Simulation summary

Within LDA (VWN), ordered CoSi₀.₅Ge₀.₅ (P4/mmm, #123) (uniaxial strain ∥ [110]: -2%) is found to have a net spin moment of 0.22 μ_B/atom. karelianite (V₂O₃) (uniaxial strain ∥ [0001]: +2.4%) was studied in r2SCAN+rVV10, where its max. atomic spin moment ms equals 1.008 μ_B. In experiments on unstrained V2O3 (R-3c), the ordered moment is 1.2 μB (for V). Within r2SCAN, Fe₂Co₃Ni₃ (P-4m2, #115) is found to have a density of electronic states g(E) within roughly 0.2 eV on either side of the Fermi level of 0.592 states/eV per atom, a near-EF spin polarization of -58.68 % and a max. atomic spin moment ms of 2.943 μ_B. MgZnPI (P3m1) was studied in r2SCAN, where its calculated band gap equals 1.27 eV. Zr₃P₂S₃ (P-62m, #189) (uniaxial strain ∥ [0001]: -1.5%) was studied in PBEsol, where its density of electronic states g(E) within roughly 0.2 eV on either side of the Fermi level equals 0.187 states/eV per atom, its elastic strain energy equals 2.045 meV/atom and its stress along the uniaxial loading direction (positive for tension) equals -2.078 GPa. Within PBE, MgZnHf₂O₆ (Pmc2₁, #26) is found to have an electron effective mass of 0.43 m0. Within HSE06@PBE, 10H-SiC (P3m1, #156) is found to have a calculated band gap of 2.94 eV. As measured, SiC (phase not stated) has a band gap of 2.86 eV (298 K, one of two polymorphs). Within PBEsol, PtNi₃Al₄ (P4/mmm, #123) is found to have a cell length a of 2.895 Å, a lattice parameter c of 11.81 Å, a density ρ of 8.034 g/cm³, a mean nearest-neighbour (NN) spacing of 2.506 Å, a smallest first-neighbour distance of aluminum of 2.486 Å and a largest Al–ligand distance in the first coordination shell of 2.895 Å. InGa₂Al₂N₅ (R3m, #160) ((11-20) in-plane biaxial strain of -0.8%) was studied in PBEsol, where its electron effective mass equals 0.19 m0. Within PBE, TiAl (Pnma, #62) is found to have a mean atomic volume of 16.3 Å³/atom. Within PBE, TaNb₂Ru₉ (P4/mmm, #123) is found to have a cell length a of 3.892 Å, a lattice parameter c of 11.69 Å, a density ρ of 11.97 g/cm³, a mean nearest-neighbour (NN) spacing of 2.751 Å, a smallest first-neighbour distance of tantalum of 2.752 Å and a largest Ta–ligand distance in the first coordination shell of 2.755 Å. lepidocrocite (HFeO₂) (Cmcm, #63) (at 2.5 GPa) was studied in PBEsol (remark: not the ground state; doubtful: the cell's symmetry or starting geometry may have kept it from a lower structure), where its mean atomic volume equals 7.5 Å³/atom. As measured, HFeO2 (Cmcm) at ambient pressure has a volume of 9.26 Å³/atom (diffraction). Within HSE06, LaY₃O₆ (P3m1, #156) is found to have a calculated band gap of 5.60 eV. Fe₂CoNi (P4/mmm, #123) was studied in PBE, where its density of electronic states g(E) within roughly 0.2 eV on either side of the Fermi level equals 1.206 states/eV per atom, its near-EF spin polarization equals -74.34 % and its max. atomic spin moment ms equals 2.771 μ_B. LaGaO₃ (Pm-3m, #221) was studied in PBEsol (remark: doubtful: it includes the strain energy of another functional's geometry), where its structural energy difference relative to the R-3c form equals 47.35 meV/atom. Within PBEsol, HfO₂ (Pca2₁, #29) (at 5 GPa) is found to have a mh* (harmonic average over directions) of 1.987 m0. ZnSnO₂ (P4mm, #99) was studied in PBE+D3(BJ), where its ΔEf equals -1.13 eV/atom. Bi (P4/nmm, #129) was studied in SCAN (remark: doubtful), where its mean atomic volume equals 34.0 Å³/atom. As measured, Bi (R-3m) has a volume of 35.07 Å³/atom (78 K, diffraction). Within PBE, SrFe₂ZrO₆ (R32, #155) is found to have a ΔEf of -2.12 eV/atom. Within PBEsol, NaYbSe₂ (R-3m, #166) is found to have a cell length a of 4.020 Å, a lattice parameter c of 20.68 Å, a density ρ of 6.093 g/cm³ and a mean nearest-neighbour (NN) spacing of 2.846 Å. In experiments on it, a = 4.057, c = 20.772 Å (298 K, diffraction). Co₃PdPt₃ (R3, #146) was studied in PBE, where its calculated band gap equals 0.00 eV. NbMoN₂ (P3m1, #156) was studied in AM05, where its density of electronic states g(E) within roughly 0.4 eV on either side of the Fermi level equals 0.389 states/eV per atom. TiHf₂NbO₈ (Pmmm, #47) was studied in SevenNet-0 (machine-learned potential), where its incompressibility equals 206 GPa. ZrMoCN (P-3m1, #164) was studied in PW91 (remark: doubtful: it includes the strain energy of another functional's geometry), where its ΔEf equals -0.46 eV/atom.